Calculated properties

crystal; symmetry; system; theory; remark; result; experiment
Ga4N2PAs; Pmm2; -; r²SCAN; -; E_form -0.27 eV per atom; -
GaTe; R-3m; uniaxial strain ∥ [11-20]: -0.75%; rVV10; without LO-TO splitting; highest-frequency Γ mode without LO–TO splitting 267 cm-1; unstrained GaTe (monoclinic layered, C2/m): highest zone-centre phonon = 280 cm⁻¹ (300 K, Raman spectroscopy)